InAl2BAs4 (P3m1)
functional: PET-MAD-S 1.6 (machine-learned potential)
remark: without LO-TO splitting
highest-frequency Γ mode without LO–TO splitting: 611 1/cm

In6NP3Sb2 (P3m1, No. 156)
functional: MACE-MPA-0 (machine-learned potential)
Voigt–Reuss–Hill shear modulus: 14.68 GPa
isotropic Young's modulus in the Voigt–Reuss–Hill (VRH) scheme: 40.56 GPa
elastic stiffness c11: 75.83 GPa
elastic stiffness c12: 50.37 GPa
elastic stiffness c13: 41.47 GPa
elastic stiffness c33: 94.40 GPa

KNiF3 (I4/mcm)
functional: DFT (PBEsol)
remark: not the ground state
cell volume per atom: 12.8 Å3/atom

FePd (iron palladium) (Pm-3m, No. 221)
functional: DFT (PBEsol)
remark: not the ground state
cell volume per atom: 13.6 Å3/atom

HgS (P3221)
functional: DFT (PBE)
remark: doubtful
harmonic mean of the directional hole effective masses: 1.453 mₑ

CaCl2-type calcium bromide (Pnnm, No. 58), (100) in-plane biaxial strain of +2.4%
functional: vdW-DF-cx
cell volume per atom: 32.9 Å3/atom
experiment: unstrained CaBr2 (Pnnm): volume 32.74 Å³/atom (diffraction)

beta-silicon nitride, pressure: 1.5 GPa
functional: optB88-vdW
calculated E_g^dir: 4.569 eV
experiment: Si3N4 (γ, spinel, Fd-3m) at ambient pressure: band gap 5.05 eV (direct)

CrF3 (chromium(III) fluoride) (R-3c, No. 167)
functional: DFT (PBE)
harmonic mean of the directional hole effective masses: 3.433 mₑ
largest atomic spin magnetic moment: 2.828 Bohr magnetons
experiment: ordered moment 3 μB (for Cr, 4.2 K)

NaCrO2 (sodium chromite) (C2/m, No. 12)
functional: DFT (PBE)
a: 5.130 Å
cell length b: 3.016 Å
c lattice constant: 5.650 Å
D_calc: 4.274 g/cm^3
mean nearest-neighbor separation: 2.110 Å
angle β between the conventional lattice vectors a and c: 108.0 °

FeSb2 (iron diantimonide) (Pnnm, No. 58)
functional: DFT (PBE)
D_calc: 8.026 g/cm^3
mean nearest-neighbor separation: 2.574 Å
a: 5.752 Å
cell length b: 6.508 Å
c lattice constant: 3.309 Å
⟨d_NN⟩ (Fe site, 6-fold coordination): 2.576 Å
experiment: density 8.27 g/cm³ (seinajokite, marcasite type), a = 5.821, b = 6.51, c = 3.167 Å (marcasite, 20 K, synchrotron powder XRD, on the paper's own axes)

ordered Ge0.2Si0.8C (R3m, No. 160)
functional: PET-OMat-S (machine-learned potential)
frequency of the lowest Γ-point optical mode (negative values denote imaginary frequencies): 131.5 1/cm

Pb3Sb (Pm)
functional: DFT-LDA
mean magnitude of the group velocity on the Fermi surface: 8.557 10⁵ m/s

Zr5Sn3 (P63/mcm)
functional: r2SCAN meta-GGA
bulk modulus B_0: 111 GPa

HfTi2NbSi4 (Pmmm, No. 47), (001) in-plane biaxial strain of +2.4%
functional: DFT (PBEsol)
density of states N(E) averaged over approximately E_F ± 0.2 eV: 0.595 states/eV per atom

YGa2N3 (P3m1)
functional: HSE06 hybrid DFT
calculated E_g^dir: 2.318 eV

ordered PbSe0.5Te0.5 (Pm, No. 6), (010) in-plane biaxial strain of -3%
functional: PET-MAD-S 1.6 (machine-learned potential)
cell volume per atom: 31.3 Å3/atom

Hf2Zr3N5 (R-3m)
functional: DFT (PBE)
a: 3.233 Å
c lattice constant: 39.60 Å
D_calc: 9.737 g/cm^3
mean nearest-neighbor separation: 2.272 Å
minimum first-shell distance around Zr: 2.289 Å
maximum first-shell Zr–neighbour separation r_max: 2.320 Å

CrCoCl4 (Cmmm, No. 65), pressure: 2 GPa
functional: DFT-LDA
magnetic moment: 0.17 Bohr magnetons per atom

ordered GaP0.2As0.8 (R3m, No. 160)
functional: SevenNet-0+D3(BJ) (machine-learned potential)
remark: without LO-TO splitting
highest-frequency Γ mode without LO–TO splitting: 347 1/cm

Co4MgGe (P-6m2), at 15 GPa
functional: DFT (PBE)
density of states N(E) averaged over approximately E_F ± 0.2 eV: 1.476 states/eV per atom
spin polarization ratio near the Fermi energy: -60.02 %
largest atomic spin magnetic moment: 1.161 Bohr magnetons

Ir (iridium)
functional: PET-OMAD-S (machine-learned potential)
Voigt–Reuss–Hill shear modulus: 260.1 GPa
isotropic Young's modulus in the Voigt–Reuss–Hill (VRH) scheme: 637.1 GPa
elastic stiffness c11: 675.4 GPa
elastic stiffness c12: 240.9 GPa
elastic stiffness c44: 293.4 GPa
polycrystalline Poisson's ratio ν (Hill average): 0.225
experiment: shear modulus 221 GPa (fcc), Young's modulus 530 GPa (fcc, 298 K, annealed), C11 590 GPa (fcc), C12 242 GPa (single crystal, 300 K), C44 256 GPa (fcc, 298 K), Poisson's ratio 0.26 (fcc, 298 K, annealed)

HfZr2N3 (Cmcm, No. 63), (001) biaxial strain, ε_∥ = -3%, ε_⊥ = 0
functional: PET-OMAD-S (machine-learned potential)
total energy per atom referenced to zero strain: 47.57 meV atom⁻¹
average in-plane stress (tensile positive): -23.42 GPa

ordered Mg0.25Cd0.25Zn0.5Te (Cm, No. 8), (001) in-plane biaxial strain of +0.75%
functional: WC
calculated VBM–CBM gap: 1.11 eV

CsSrCl3 (P1)
functional: DFT (PBE)
a: 5.713 Å
cell length b: 5.713 Å
c lattice constant: 5.713 Å
D_calc: 2.911 g/cm^3
mean nearest-neighbor separation: 3.072 Å
minimum first-shell distance around Cl: 2.854 Å